Computed values

Calculations on Sb incorporated on the vanadium sublattice in a sheet of vanadium tetrafluoride (VF4) (1 in 4) with DFT (LDA) yield a work function of 6.73 eV.
With DFT (PBEsol), we obtain for a (100) film of NbWGe2Si2 (about 12 Å thick (on the ordered crystal's own axes), with V for the outermost Ge) a work function of 4.08 eV.
Calculations on the (110) surface of IrCoCdSi (P4mm) (4.0 Å film) with DFT (PBEsol) yield a work function of 4.71 eV.
Calculations on the (001) surface of NiB (Cmcm) (8.9 Å film) with DFT (LDA) yield a work function of 5.39 eV.
Calculations on a two-dimensional (2D) nanosheet of CdGeSe3 (R3m) (1 layer) with rVV10 (remark: doubtful) yield a work function of 6.32 eV.
With r2SCAN+SOC, we obtain for the (111) surface of Ag (Fm-3m) (11.7 Å film) a work function of 4.47 eV. In experiments on the (111) surface of Ag (Fm-3m), the work function is 4.48 eV ((111) face).
With PW91, we obtain for a (10-10) film of Al (about 7 Å thick) a work function of 4.23 eV.
Calculations on a two-dimensional (2D) nanosheet of niobium diselenide (NbSe2) (P6_3/mmc) (3 layers) with DFT (LDA) yield a work function of 5.83 eV. When NbSe2 (P63/mmc) is measured, the work function is 5.9 eV.
Calculations on a film, in (111) orientation, of IrSi2 (about 10 Å thick) with BLYP yield a work function of 4.59 eV.
Calculations on the (11-20) surface of In2Au3Sb5 (R3m) (6.7 Å film) with DFT (r2SCAN) yield a work function of 4.58 eV.
Calculations on the (11-20) surface of In2Bi (P6_3/mmc) (10.8 Å film) with PW91 yield a work function of 3.85 eV.
Calculations on the (001) surface of niobium monohydride (NbH) (I4/mmm) (9.8 Å film) with DFT (PBEsol) yield a work function of 3.89 eV.
Calculations on the (001) surface of VW2 (Fmmm) (13.0 Å film) with DFT (PBEsol) yield a work function of 4.89 eV.
Calculations on the (110) surface of half-Heusler ScPdSb (F-43m) (11.1 Å film) with DFT (PBEsol) yield a work function of 3.93 eV.
With DFT (r2SCAN), we obtain for the (110) surface of K (Im-3m) (11.1 Å film) (remark: doubtful: the k-mesh, or the interpolation on it, may be too coarse) a work function of 2.47 eV. Measurements on it find a work function of 2.39 eV (single crystal, (110) face).
Calculations on a (0001) film of Li5In4 (about 9 Å thick ({111} on the underlying cubic axes)) with DFT (r2SCAN) (remark: doubtful) yield a work function of 2.86 eV.
Calculations on the (100) surface of NbAs (I41md) (6.9 Å film) with DFT (PBE) yield a work function of 4.56 eV.
Calculations on the (010) surface of TaNbAsP (Imm2) (6.8 Å film) with DFT (PBEsol) yield a work function of 4.74 eV.
With DFT (PBE), we obtain for the (10-10) surface of Mn3Ir (P6_3/mmc) (13.4 Å film) (remark: doubtful) a work function of 4.84 eV.
Calculations on the (010) surface of Fe3CoPtNi (Amm2) (3.7 Å film) with DFT (PBE) yield a work function of 4.73 eV.
Calculations on the (0001) surface of hcp iron (P6_3/mmc) (9.6 Å film) with rSCAN (remark: doubtful) yield a work function of 5.30 eV. Measurements on Fe (β, Im-3m) find a work function of 4.62 eV (flagged relatively uncertain, photoemission).
With DFT (PBEsol), we obtain for the (100) surface of TaNbP2 (Imm2) (6.6 Å film) a work function of 4.75 eV.
With DFT (r2SCAN), we obtain for the (010) surface of Nb2S5 (Pmmn) (7.5 Å film) a work function of 5.57 eV.
With PBE+rVV10L, we obtain for the (100) surface of WMoN2 (Pnnm) (9.8 Å film) a work function of 4.56 eV.
Calculations on a neutral Ga-site vacancy (next to 1 Ga, 1 S and 2 Se) in a sheet of Ga2SeS (36-atom cell) with DFT (PBE) (remark: doubtful) yield a work function of 5.80 eV.
With PBE+D3(BJ), we obtain for a two-dimensional (2D) nanosheet of titanium disulfide (TiS2) (P-3m1) (1 layer) a work function of 5.71 eV.
With DFT (PBE), we obtain for the (100) surface of KMnP (P4/nmm) (5.7 Å film) (remark: not the ground state) a work function of 2.84 eV.
Calculations on the (11-20) surface of TaVC (P3m1) (6.0 Å film) with DFT (PBEsol) yield a work function of 3.64 eV.
Calculations on the (0001) surface of gallium phosphide (GaP) (R-3m) (12.9 Å film) with DFT (LDA) yield a work function of 4.47 eV. Experimentally, GaP (F-43m) has a work function of 4.8 eV.
With DFT (LDA), we obtain for a sheet of SnCuO2 (P4mm) (1 layer) a work function of 5.50 eV.
With DFT (PBEsol), we obtain for the (010) surface of VWSi4 (Cmmm) (15.6 Å film) a work function of 4.36 eV.
Calculations on the (0001) surface of ReFe3 (P6_3/mmc) (10.0 Å film) with DFT (PBEsol) (remark: doubtful) yield a work function of 5.26 eV.